First-principles data

## Cs2HgSe2 [Pbam]
HSEsol results
calculated smallest valence-to-conduction band separation at the same k-point: 2.84 eV
lab value: optical gap = 3.0 eV (at an unstated temperature, by diffuse reflectance, on a powder)

## xenotime TmPO4
rVV10 results
remark: 4f levels left out
calculated smallest valence-to-conduction band separation at the same k-point: 5.68 eV

## WCl4 [C2/m]
r2SCAN+rVV10, corrected for spin-orbit coupling results
calculated smallest valence-to-conduction band separation at the same k-point: 0.51 eV

## gillespite (BaFeSi4O10)
vdW-DF2 results
atomic volume: 15.1 A^3/atom
lab value: volume = 14.19 Å³/atom (diffraction)

## InNbO4 [P2/c]
B3LYP results
heat of formation: -2.46 eV per atom

## Sn2P2S6 [Pc]
r²SCAN results
lattice parameter a: 6.609 Å
b lattice parameter: 7.581 Å
angle β between lattice vectors a and c: 123.93 deg
lab value: a = 6.523 Å (293 K, X-ray powder diffraction, on the paper's own axes)

## 1T-PtS2 [P-3m1]
PBE+D3 results
remark: without LO-TO splitting
highest-frequency Γ mode without LO–TO splitting: 331 cm^-1
lab value: PtS2 (P-3m1): highest zone-centre phonon = 343 cm⁻¹ (film, Raman)

## claudetite (As2O3) [P21/c]
r2SCAN+rVV10 results
heat of formation: -1.30 eV per atom
lab value: formation enthalpy = -654.7 kJ/mol (298.15 K, critical compilation of thermochemical measurements)